- Cu2GaAlTe2Se2 (C2, #5): MACE-MPA-0+D3(BJ) (machine-learned potential) (remark: without LO-TO splitting) ω_max(Γ) 321 cm-1
- Cu2MnSiS3Se (Cm): hybrid DFT (HSE06) highest spin magnetic moment among all atomic sites 4.481 μ_B
- TiPo (P63/mmc, #194): DFT (r2SCAN) V/N 23.8 Å³ per atom; vs experimental value: volume = 22.66 Å³/atom (diffraction)
- CaMnRhP2 (I-4m2, #119): DFT (LDA) computed energy gap 0.00 eV
- alpha-UCdO4: DFT (r2SCAN) static dielectric constant ε_0 21.6
- ZrPt2SSe5 (P3m1, #156): PET-OMat-S (machine-learned potential) (remark: doubtful: it includes the strain energy of another functional's geometry) ΔE_f -0.69 eV per atom
- trilithium vanadate (I-42m, #121): hybrid DFT (HSE06) computed energy gap 5.83 eV; vs experimental value: Li3VO4 (Pmn21): optical gap = 3.87 eV (single crystal, UV-visible transmission edge)
- SnWSSe3 (Pm, #6): MS-PBEl density of electronic states g(E) within roughly 0.2 eV on either side of the Fermi level 0.242 states/eV per atom